DFT results

Calculations on rhombohedral cadmium germanium nitride (CdGeN₂) (R3m, no. 160) (same cell size and shape as ZnGeN₂) with rSCAN yield an average DOS within approximately ±0.2 eV of the Fermi level of 0.079 states/eV per atom. With RPBE, we obtain for BaMg4 (I4/mmm) an average DOS within approximately ±0.2 eV of the Fermi level of 0.842 states/eV per atom, an elastic constant C11 of 21.62 GPa, an elastic constant C12 of 21.87 GPa, an elastic constant C13 of 20.91 GPa, an elastic constant C33 of 33.05 GPa and an elastic constant C44 of 13.88 GPa. With GGA-PBEsol, we obtain for 4H-silver (-1.5% equibiaxial strain in (0001)) an average DOS within approximately ±0.2 eV of the Fermi level of 0.269 states/eV per atom, a ⟨v_F⟩ of 13.79 10⁵ m/s, an unscreened plasma energy averaged over polarisation directions of 9.128 eV, a ħω_p,ab of 9.163 eV, a ħω_p,c of 9.058 eV and a directionally averaged resistivity–mean free path product of 8.266 10⁻¹⁶ Ω m². Experiment gives unstrained Ag (Fm-3m) a plasma energy of 9 eV, a plasma energy of 9.1 eV (Drude model parameter) and a plasma energy of 9.2 eV (Drude fit with constant interband permittivity). With GGA-PBEsol, we obtain for D022 VAl3 (I4/mmm) (-1.6% uniaxial strain along [110]) (remark: doubtful) an average DOS within approximately ±0.2 eV of the Fermi level of 0.200 states/eV per atom. With WC, we obtain for tetragonal CaRh₂Si₂ (I4/mmm, no. 139) an average DOS within approximately ±0.2 eV of the Fermi level of 0.314 states/eV per atom. Calculations on PtAlCu2 (I-4m2) with revPBE yield an average DOS within approximately ±0.2 eV of the Fermi level of 0.329 states/eV per atom and a ⟨v_F⟩ of 7.921 10⁵ m/s. With PBE+SOC, we obtain for CsCl-type GaRu an average DOS within approximately ±0.2 eV of the Fermi level of 0.939 states/eV per atom and a ⟨v_F⟩ of 4.531 10⁵ m/s. With GGA-PBEsol, we obtain for bcc tantalum (-0.5% equibiaxial strain in (001)) an average DOS within approximately ±0.2 eV of the Fermi level of 1.300 states/eV per atom, a ⟨v_F⟩ of 6.147 10⁵ m/s, an unscreened plasma energy averaged over polarisation directions of 9.133 eV, a ħω_p,ab of 9.182 eV, a ħω_p,c of 9.035 eV and a directionally averaged resistivity–mean free path product of 4.116 10⁻¹⁶ Ω m². When unstrained Ta (Im-3m) is measured, the plasma energy is 7.2 eV (295 K, Drude fit) and the plasma energy is 6.2 eV. Calculations on trigonal WAlN₂ (P3m1, no. 156) with vdW-DF-cx yield an average DOS within approximately ±0.2 eV of the Fermi level of 0.677 states/eV per atom and a ⟨v_F⟩ of 2.408 10⁵ m/s. Calculations on trigonal InBP₂ (P3m1, no. 156) with GGA-PBEsol yield an average DOS within approximately ±0.2 eV of the Fermi level of 0.141 states/eV per atom, a Hill-averaged shear modulus G_H of 42.90 GPa, an E_VRH of 110.7 GPa, an elastic constant C11 of 123.2 GPa, an elastic constant C12 of 52.86 GPa and an elastic constant C13 of 54.96 GPa. Calculations on tetragonal NbTa₃ (P4/mmm, no. 123) (same cell size and shape as NbMo₃) with r²SCAN yield an average DOS within approximately ±0.2 eV of the Fermi level of 1.206 states/eV per atom, a ⟨v_F⟩ of 5.906 10⁵ m/s, an unscreened plasma energy averaged over polarisation directions of 9.605 eV, a ħω_p,ab of 9.547 eV, a ħω_p,c of 9.718 eV and a directionally averaged resistivity–mean free path product of 3.990 10⁻¹⁶ Ω m². With WC, we obtain for B2 CoAl (Pm-3m) (at 10 GPa) an average DOS within approximately ±0.2 eV of the Fermi level of 0.379 states/eV per atom, a ⟨v_F⟩ of 3.408 10⁵ m/s, an unscreened plasma energy averaged over polarisation directions of 4.147 eV and a directionally averaged resistivity–mean free path product of 16.71 10⁻¹⁶ Ω m². With GGA-PBE, we obtain for B1 tantalum carbide an average DOS within approximately ±0.2 eV of the Fermi level of 0.311 states/eV per atom and a ⟨v_F⟩ of 9.659 10⁵ m/s. With vdW-DF2, we obtain for D022 TaGa₃ an average DOS within approximately ±0.2 eV of the Fermi level of 0.201 states/eV per atom. With GGA-PBEsol, we obtain for bct tin (I4/mmm, no. 139) an average DOS within approximately ±0.2 eV of the Fermi level of 0.531 states/eV per atom and a ⟨v_F⟩ of 15.45 10⁵ m/s. With GGA-PBEsol, we obtain for trigonal AlNi (P3̄m1, no. 164) an average DOS within approximately ±0.2 eV of the Fermi level of 0.664 states/eV per atom and a ⟨v_F⟩ of 3.852 10⁵ m/s. With PBE+D4, we obtain for fcc Ca (Fm-3m) (+2% biaxial strain in the (111) plane) an average DOS within approximately ±0.2 eV of the Fermi level of 1.282 states/eV per atom, a ⟨v_F⟩ of 3.879 10⁵ m/s, a ħω_p,c of 3.709 eV, a directionally averaged resistivity–mean free path product of 14.44 10⁻¹⁶ Ω m², a resistivity–mean free path product in the basal plane of 13.40 10⁻¹⁶ Ω m² and a ρλ product along [001] of 17.09 10⁻¹⁶ Ω m². With r²SCAN, we obtain for tetragonal NbZrTi₂N₄ (P4/mmm, no. 123) (same cell size and shape as HfZrTi₂N₄) an average DOS within approximately ±0.2 eV of the Fermi level of 0.405 states/eV per atom. With GGA-PBEsol, we obtain for cubic NbWMo₂ (Fm3̄m, no. 225) an average DOS within approximately ±0.2 eV of the Fermi level of 0.489 states/eV per atom, a ⟨v_F⟩ of 6.960 10⁵ m/s, a Hill-averaged shear modulus G_H of 120.9 GPa, an E_VRH of 315.6 GPa, an elastic constant C11 of 481.4 GPa and an elastic constant C12 of 163.2 GPa. Calculations on V3Rh (Pm-3n) with LAK yield an average DOS within approximately ±0.2 eV of the Fermi level of 0.632 states/eV per atom. Calculations on tetragonal Zr₂NbCN₂ (I4mm, no. 107) with DFT-LDA yield an average DOS within approximately ±0.2 eV of the Fermi level of 0.304 states/eV per atom. With GGA-PBE, we obtain for cubic RhCuAl (F4̄3m, no. 216) (same cell size and shape as AgCuAl) an average DOS within approximately ±0.2 eV of the Fermi level of 0.529 states/eV per atom and a ⟨v_F⟩ of 5.171 10⁵ m/s. Calculations on tetragonal YOs₂Si₂ (I4/mmm, no. 139) with r²SCAN yield an average DOS within approximately ±0.2 eV of the Fermi level of 0.537 states/eV per atom, an unscreened plasma energy averaged over polarisation directions of 4.766 eV, a ħω_p,ab of 4.356 eV, a ħω_p,c of 5.496 eV, a directionally averaged resistivity–mean free path product of 12.08 10⁻¹⁶ Ω m² and a resistivity–mean free path product in the basal plane of 14.15 10⁻¹⁶ Ω m². Calculations on CsCl-type ZrRu with AM05 yield an average DOS within approximately ±0.2 eV of the Fermi level of 0.303 states/eV per atom and a ⟨v_F⟩ of 6.975 10⁵ m/s. Calculations on hexagonal HfWN₂ (P6̄m2, no. 187) with WC yield an average DOS within approximately ±0.2 eV of the Fermi level of 0.169 states/eV per atom and a ⟨v_F⟩ of 2.767 10⁵ m/s. With GGA-PBEsol, we obtain for tetragonal TiNbAl₂ (I4̄m2, no. 119) an average DOS within approximately ±0.2 eV of the Fermi level of 0.677 states/eV per atom, a ⟨v_F⟩ of 3.279 10⁵ m/s, a Hill-averaged shear modulus G_H of 68.04 GPa, an E_VRH of 174.9 GPa, an elastic constant C11 of 193.1 GPa and an elastic constant C12 of 149.7 GPa. Calculations on cubic W₃Nb (Pm3̄m, no. 221) with r²SCAN yield an average DOS within approximately ±0.2 eV of the Fermi level of 1.397 states/eV per atom, a ⟨v_F⟩ of 3.514 10⁵ m/s, an unscreened plasma energy averaged over polarisation directions of 7.440 eV and a directionally averaged resistivity–mean free path product of 4.940 10⁻¹⁶ Ω m². Calculations on B2 RhIn with GGA-PBEsol yield an average DOS within approximately ±0.2 eV of the Fermi level of 0.625 states/eV per atom and a ⟨v_F⟩ of 3.959 10⁵ m/s. Calculations on NaTiSe2 (R-3m) (on the lattice of NaTiS2) with GGA-PBEsol yield an average DOS within approximately ±0.2 eV of the Fermi level of 0.528 states/eV per atom, a ⟨v_F⟩ of 3.635 10⁵ m/s, an unscreened plasma energy averaged over polarisation directions of 3.616 eV, a ħω_p,ab of 4.267 eV, a ħω_p,c of 1.682 eV and a directionally averaged resistivity–mean free path product of 15.66 10⁻¹⁶ Ω m². With r²SCAN, we obtain for NaCl-type lutetium monosulfide (under biaxial strain of +1.5% in the (001) plane, other dimensions fixed) an average DOS within approximately ±0.2 eV of the Fermi level of 0.416 states/eV per atom, a ⟨v_F⟩ of 9.307 10⁵ m/s, a strain energy of 7.836 meV atom⁻¹ and an average in-plane stress (tensile positive) of 4.084 GPa. With GGA-PBE, we obtain for fcc palladium (-1% equibiaxial strain in (001)) an average DOS within approximately ±0.2 eV of the Fermi level of 2.209 states/eV per atom, a ⟨v_F⟩ of 2.780 10⁵ m/s, an unscreened plasma energy averaged over polarisation directions of 7.094 eV, a ħω_p,ab of 7.103 eV, a ħω_p,c of 7.075 eV and a directionally averaged resistivity–mean free path product of 4.239 10⁻¹⁶ Ω m². As measured, unstrained Pd (Fm-3m) has a plasma energy of 6.5 eV (crystalline, Drude range up to 0.16 eV, damping 0.16 eV, optical), a plasma energy of 5.67 eV (from infrared Drude fit, optical) and a plasma energy of 5.46 eV (Drude fit by eye to infrared optical constants). Calculations on Ni2Si (I4/mmm) with GGA-PBEsol yield an average DOS within approximately ±0.2 eV of the Fermi level of 0.413 states/eV per atom, a ⟨v_F⟩ of 6.417 10⁵ m/s, an unscreened plasma energy averaged over polarisation directions of 6.661 eV, a ħω_p,ab of 5.668 eV, a ħω_p,c of 8.298 eV and a directionally averaged resistivity–mean free path product of 8.781 10⁻¹⁶ Ω m². Experiment gives Ni2Si (Pnma) a plasma energy of 2.4 eV (optical).